{"compound": "TaS2", "space_group": "R-3m", "method": "r²SCAN+D3(BJ)", "mean atomic volume [Å^3/atom]": 19.7, "observed": "TaS2 (Fmm2): volume = 35.06 Å³/atom (diffraction)"}
{"compound": "NaInAs", "space_group": "C2/m", "method": "HSE06", "computed band gap [eV]": 0.67}